Computed values

* FeAsP [Pmn21]: r2SCAN (remark: without LO-TO splitting) top optical phonon 445 cm⁻¹
* BaY3(BO3)4 [R32]: r2SCAN (remark: without LO-TO splitting) top optical phonon 1263 cm⁻¹
* Ca(AsF6)F [P-1]: r2SCAN (remark: without LO-TO splitting) top optical phonon 757 cm⁻¹
* NiAsF [P21]: r2SCAN (remark: without LO-TO splitting) top optical phonon 426 cm⁻¹
* Lu3CuO6 [P-1]: r2SCAN (remark: without LO-TO splitting) top optical phonon 649 cm⁻¹
* Ca2ZnAsN [P21/m]: r2SCAN (remark: without LO-TO splitting) top optical phonon 631 cm⁻¹
* aluminum telluride (Al2Te5) [I4/m]: r2SCAN+rVV10 (remark: without LO-TO splitting) top optical phonon 349 cm⁻¹
* Ca5Al2Sb6 [Pbam]: r2SCAN+rVV10 (remark: without LO-TO splitting) top optical phonon 314 cm⁻¹
* barium gadolinium nickel oxide (BaGd2NiO5) [Immm]: r2SCAN+U (remark: without LO-TO splitting) top optical phonon 738 cm⁻¹ [lab value: highest zone-centre phonon 739 cm⁻¹ (single crystal, 300 K, infrared reflectivity)]
* LaCoRuO6 [P312]: r2SCAN+U (remark: has imaginary modes; without LO-TO splitting) top optical phonon 719 cm⁻¹
* silver gallium telluride (AgGaTe2) [P-4m2]: r2SCAN+rVV10 (remark: without LO-TO splitting) top optical phonon 224 cm⁻¹
* Ba6N2Te3 [R-3c]: r2SCAN+rVV10 (remark: without LO-TO splitting) top optical phonon 387 cm⁻¹
* Sr7Hf(BO3)6 [R-3]: r2SCAN (remark: without LO-TO splitting) top optical phonon 1364 cm⁻¹
* Cs2NaSmCl6 [Fm-3m]: r2SCAN+rVV10 (remark: has imaginary modes; without LO-TO splitting) top optical phonon 295 cm⁻¹
* yttrium sulfide (YS2) [P21/c]: r2SCAN (remark: without LO-TO splitting) top optical phonon 399 cm⁻¹
* HfNF [P21/c]: r2SCAN (remark: without LO-TO splitting) top optical phonon 839 cm⁻¹
* Ca5As3F [I4/mcm]: r2SCAN (remark: without LO-TO splitting) top optical phonon 343 cm⁻¹
* AgZnF3 [Pm-3m]: r2SCAN (remark: without LO-TO splitting) top optical phonon 480 cm⁻¹
* AlSiS3 [P-31m]: r2SCAN+rVV10 (remark: without LO-TO splitting) top optical phonon 622 cm⁻¹
* HfMn6Ge6 [P6/mmm]: r2SCAN (remark: without LO-TO splitting) top optical phonon 359 cm⁻¹
* tungsten selenide (WSe2) [P-6m2]: r2SCAN+rVV10 (remark: without LO-TO splitting) top optical phonon 311 cm⁻¹ [lab value: WSe2 (P63/mmc): highest zone-centre phonon 310 cm⁻¹ (resonant Raman scattering)]
* anti-PbCl2-type Rb2Te: r2SCAN+rVV10 (remark: without LO-TO splitting) top optical phonon 108 cm⁻¹
* barium calcium gallium arsenide (Ba2CaGa2As4) [C2/m]: r2SCAN+rVV10 (remark: without LO-TO splitting) top optical phonon 259 cm⁻¹
* Na2MgGeO4 [Pc]: r2SCAN (remark: without LO-TO splitting) top optical phonon 788 cm⁻¹